Simulation summary

According to revTPSS, MgAs2 [I4122] has a computed minimum direct energy gap of 0.919 eV. According to evGW@r²SCAN, ordered InTe0.5Se0.5 [#160] has a computed minimum direct energy gap of 0.994 eV. According to r²SCAN+SOC, ordered In0.25Al0.75As0.5Sb0.5 [#160] (-3% biaxial strain in the (0001) plane) has a computed minimum direct energy gap of 0.656 eV. According to RS-DDH, SrTe [P63/mmc] has a computed minimum direct energy gap of 3.112 eV. In experiments on SrTe (Fm-3m), the smallest direct gap is 3.6 eV (optical spectroscopy). At the GW (G0W0@HSE06) level, Cs2AuAs [Cmcm] shows a computed minimum direct energy gap of 1.947 eV. At the rVV10 level, Sn2ZrS3Se3 [#156] (at 1 GPa) shows a computed minimum direct energy gap of 0.978 eV. At the HISS+SOC level, Sr3Bi2O8 [#166] (on the lattice of Sr3V2O8) shows a computed minimum direct energy gap of 4.025 eV. At the r²SCANh level, ZrSi2O6 [#12] shows a computed minimum direct energy gap of 5.281 eV.